Computed values

With LDA (VWN), we obtain for MnPtNi2 in P2/m a net magnetic moment of 1.25 μB per atom.

Calculations on a sheet of MoTe2 (+1.6% uniaxial strain in its plane, at right angles to a shortest lattice vector) with PBEsol yield a theoretical smallest direct gap of 1.153 eV.

With HSE06, we obtain for GeSnO4 in P63 a theoretical band gap of 4.27 eV.

Calculations on InNiZr₂Zn in Cmmm (at 5 gigapascals) with PBE yield a density of states within about 0.2 eV of the Fermi level of 0.574 states/eV per atom.

Calculations on CdMgHF₃ in Cmcm (at 9 gigapascals) with PBEsol yield a longest distance from H to its first shell of neighbours of 1.722 Å and a change in volume of -9.623 %.

With CHGNet 0.3.0 (machine-learned potential), we obtain for Al₃Co in Pm-3m (uniaxially strained by -3% along [111]) (remark: without LO-TO splitting) a highest zone-center phonon frequency of 349 cm⁻¹.

Calculations on V₂SeS in C2/m with PBEsol yield a formation energy of -0.83 eV per atom.

With BLYP, we obtain for Nb₄TaAs₅ in C2/m a density of states within about 0.2 eV of the Fermi level of 0.619 states/eV per atom.

With r²SCAN, we obtain for TaPd3 in Pm-3m a lowest optical phonon at the zone centre (negative if imaginary) of 105.1 cm⁻¹.

With PBEsol, we obtain for Pd3P in Pnma (-0.8% uniaxial strain along [010]) a volume of 14.2 Å³ per atom. Experimentally, unstrained Pd3P (Pnma) has a volume of 14.35 Å³/atom (diffraction).

Calculations on Ta₂LiNaO₆ in R3 with SevenNet-l3i5 (machine-learned potential) yield a shear modulus (Hill average) of 34.59 GPa, a Young's modulus (Hill average) of 90.87 GPa, an elastic constant C11 of 209.8 GPa, an elastic constant C12 of 112.1 GPa, an elastic constant C13 of 26.44 GPa and an elastic constant C33 of 89.11 GPa.

Calculations on AgCu2Sn in Pm (+1.2% uniaxial strain along [001]) with PBE yield a theoretical band gap of 0.00 eV.

With PBE+D3(BJ), we obtain for Na6AsBi in P-6m2 a lowest optical phonon at the zone centre (negative if imaginary) of 50.37 cm⁻¹.

With MACE-MPA-0 (machine-learned potential), we obtain for Pb₂SrBaO₆ in P4/mmm a bulk modulus of 106 GPa.

With PBEsol, we obtain for a freestanding sheet of NbSSe (strained +0.5% along both in-plane axes) a mean distance to the nearest neighbour of 2.502 Å, a height between the outermost atoms of 3.209 Å, a shortest distance from Nb to its first shell of neighbours of 2.454 Å and a longest distance from Nb to its first shell of neighbours of 2.599 Å.

Calculations on GaN₅O₁₄ in I-4 (under biaxial strain of +3% in the (001) plane) with r²SCAN+D3(BJ) yield an energy relative to the unstrained cell of 0.564 meV/atom and a mean in-plane stress, positive in tension of 0.702 GPa.

Calculations on Sn₂Ge₂SeTe₃ in Cm with PBE yield a volume of 29.5 Å³ per atom.

With PET-MAD-S 1.6 (machine-learned potential), we obtain for pyrite-type palladium disulfide in Pa-3 a volume of 17.4 Å³ per atom. Experiment gives PdS2 (Pbca) a volume of 18.99 Å³/atom (diffraction).

Calculations on ZnCdPbO3 in P4mm with r²SCAN yield a density of states within about 0.4 eV of the Fermi level of 0.042 states/eV per atom.

Calculations on cubic BaSnO3 in Pm-3m with HSE06 yield a theoretical band gap of 2.14 eV. As measured, it has a band gap of 2.99 eV (cubic perovskite, single crystal, 298 K, indirect, melt-grown, undoped, optical absorption).

Calculations on Pb₃Se₂Te in C2/m (under biaxial strain of +2% in the (001) plane) with PET-OMat-S (machine-learned potential) yield a volume of 32.4 Å³ per atom.

Calculations on GaAl6As6Sb in R3m with PET-OMat-S+D3(BJ) (machine-learned potential) yield a bulk modulus of 68 GPa.

With MACE-MPA-0 (machine-learned potential), we obtain for Sc6NiTe2 in P-62m a formation energy of -0.69 eV per atom.

Calculations on BiZnF₆ in R-3 (+2.4% strain along the [0001] axis, no transverse cell relaxation) with PBEsol yield a density of states within about 0.2 eV of the Fermi level of 0.228 states/eV per atom, an energy relative to the unstrained cell of 0.528 meV/atom and a uniaxial stress, positive in tension of 1.175 GPa.

Calculations on Zn₃CdS₂Te₂ in Cmm2 (P2 ordered phase) with PBE (remark: doubtful: it includes the strain energy of another functional's geometry) yield an energy relative to the Cmm2 order of -0.086 meV/atom.

Calculations on BaPbZr2O6 in Amm2 with PBE yield a volume of 15.1 Å³ per atom.

Calculations on ScInN₂ in P-4m2 with PET-MAD-S 1.6+D3(BJ) (machine-learned potential) yield a volume of 15.0 Å³ per atom.

With PBEsol, we obtain for Zn₂LiNa₃S₄ in Imm2 a formation energy of -0.94 eV per atom.

Calculations on VTaCN in P31m with PET-OMAD-S (machine-learned potential) yield an elastic constant C44 of 159.5 GPa, a Poisson's ratio (Hill average) of 0.242, a longitudinal speed of sound in a polycrystal of 6.998 km/s, a transverse speed of sound in a polycrystal of 4.081 km/s and an elastic Debye temperature of 628.8 K.

With LDA, we obtain for Fe5Mn3 in Im-3m (remark: doubtful: it includes the strain energy of another functional's geometry) a formation energy of 0.15 eV per atom.

Calculations on AlGa₃InSb₅ in R3m with PBE yield a lattice constant a of 4.460 Å, a lattice constant c of 54.60 Å, a density of 5.083 g/cm³, a mean distance to the nearest neighbour of 2.708 Å, a shortest distance from Ga to its first shell of neighbours of 2.687 Å and a longest distance from Ga to its first shell of neighbours of 2.719 Å.

Calculations on a freestanding sheet of MoWTe₄ (strained -1% along both in-plane axes) with PBE0@PBE yield a theoretical smallest direct gap of 2.415 eV.